Calculated properties

Q: What does PBE0 give for TiSiO4 in P-3m1, #164 (at the lattice parameters of HfSiO4)?
A: The calculated band gap is 4.73 eV.

Task: estimate the HSE06 result for SnCe2O6 in P-3m1, #164.
Answer: calculated band gap 3.03 eV

Task: estimate the LAK result for SnIn2Cd3O8 in Cm, #8.
Answer: calculated band gap 0.73 eV

Q: What does rev-vdW-DF2 give for Ag5FBr4 in I4/mmm (remark: doubtful: so small a gap may close between the k-points)?
A: The calculated band gap is 0.04 eV.

Task: estimate the WC result for CsBSe3 in P21/c.
Answer: calculated band gap 1.63 eV

Experimentally, SiC (P63mc) has a band gap of 3.2 eV (2H).
Task: estimate the HSE06@PBE result for wurtzite SiC.
Answer: calculated band gap 3.21 eV

Q: What does PBE+D3(BJ) give for PtSnS2Se2 in P3m1, #156 (uniaxially strained by +2.4% along [1-100], zero transverse strain) (remark: doubtful: the gap is so narrow that the bands may be crossed or inverted)?
A: The calculated band gap is 0.10 eV.

In experiments on unstrained LaBiFe2O6 (orthorhombic perovskite, Pnma), the band gap is 2.17 eV (ceramic, UV-Vis-NIR diffuse reflectance).
Task: estimate the HSE06 result for LaBiFe2O6 in R3 (+1.6% biaxial strain in the (0001) plane, other dimensions held).
Answer: calculated band gap 2.56 eV

Measurements on TiBaO3 (P4mm) find a band gap of 3.3 eV (n-type).
Q: What does LDA give for tetragonal perovskite TiBaO3?
A: The calculated band gap is 1.78 eV.

As measured, MoN (hexagonal, ordered, P63mc) has a band gap of 0 eV (a metal, no gap).
Task: estimate the PBE+D2 result for MoN in I4/mmm, #139.
Answer: calculated band gap 0.00 eV

Q: What does GW (G₀W₀@PBE) give for Mo2SSe2Te in P3m1, #156 (-0.8% equibiaxial strain in (0001))?
A: The calculated band gap is 0.90 eV.

Task: estimate the HSE03 result for YSc2In3N6 in C2/m (+0.5% biaxial strain in the (010) plane).
Answer: calculated band gap 2.73 eV

Q: What does LDA+SOC give for AlIn3P2As2 in Cm, #8 (at the lattice parameters of Ga3AlP2As2)?
A: The calculated band gap is 1.03 eV.

Task: estimate the PBE+SOC result for AlInB2Sb4 in Cm, #8 (-3% equibiaxial strain in (001)).
Answer: calculated band gap 0.00 eV

Task: estimate the HSE06@PBE result for Ga2AlAs3 in P3m1.
Answer: calculated band gap 1.39 eV

Q: What does TASK give for Sn2Hf2Se3S5 in Cm, #8 (sheared by +1.5% between the [010] and [100] axes)?
A: The calculated band gap is 0.21 eV.

In experiments on unstrained Nb2Ca2O7 (phase not stated), the band gap is 4.3 eV (powder).
Task: estimate the HSE06@PBE result for pyrochlore Nb2Ca2O7 (+1% equibiaxial strain in (110)).
Answer: calculated band gap 3.69 eV

Task: estimate the HSE06 result for TiBaCO in P3m1, #156.
Answer: calculated band gap 1.92 eV

Measurements on Si0.5Ge0.5 (alloy, amorphous) find an optical gap of 1.45 eV (film, hydrogenated a-Si,Ge:H, about 50 at.% Ge, glow discharge, Tauc plot).
Q: What does GW (G₀W₀@PBE) give for ordered Si0.5Ge0.5 in Pmna, #53?
A: The calculated band gap is 0.89 eV.

In the lab, Lu2O3 (Ia-3) shows a band gap of 5.5 eV (optical edge).
Q: What does PW91 give for Lu2O3 in P-3m1, #164?
A: The calculated band gap is 4.29 eV.

Task: estimate the PBEsol result for Ge2Sn2STe3 in Pmmm, #47.
Answer: calculated band gap 0.00 eV

Task: estimate the LDA result for ordered Sn0.875Ge0.125 in Cm, #8.
Answer: calculated band gap 0.00 eV

Task: estimate the GW (G₀W₀@PBE) result for Sn2Pd2TiZr in P-4m2, #115 (under 4 GPa pressure).
Answer: calculated band gap 0.61 eV

Q: What does PBE+U give for VBiSr2O6 in P4/mmm, #123 (remark: not the ground state)?
A: The calculated band gap is 0.00 eV.

Experimentally, MnBr2 (P-3m1) has a band gap of 4.4 eV (film, 1 layer, 1.7 K, scanning tunnelling spectroscopy).
Q: What does HSE06 give for MnBr2 in C2/m (at 1.5 GPa)?
A: The calculated band gap is 4.22 eV.

Task: estimate the PBE result for Al5Cu2IrRu in Pmm2, #25.
Answer: calculated band gap 0.00 eV

Task: estimate the PBEsol result for AgTaS3 in Amm2.
Answer: calculated band gap 0.00 eV

Experiment gives Y2O3 (cubic, Ia-3) at ambient pressure a band gap of 5.6 eV.
Task: estimate the PBEsol result for Y2O3 in R-3, #148 (under 2 GPa pressure).
Answer: calculated band gap 4.30 eV

Q: What does PBEsol give for ZnSnO2 in R3m, #160 (remark: doubtful: this method may have relaxed the cell to another structure than the given one)?
A: The calculated band gap is 0.19 eV.

Q: What does PBE give for Sc2GeSnO6 in R3?
A: The calculated band gap is 2.13 eV.

As measured, Cs2LiYCl6 (Fm-3m) has a band gap of 7.5 eV (estimate from optical spectroscopy).
Q: What does GW (G₀W₀@PBE) give for elpasolite Cs2LiYCl6 in Fm-3m?
A: The calculated band gap is 7.75 eV.

Task: estimate the HSE06@PBE result for ordered AlP0.5As0.5 in R3m, #160 (uniaxially strained by +1% along [0001], zero transverse strain).
Answer: calculated band gap 2.04 eV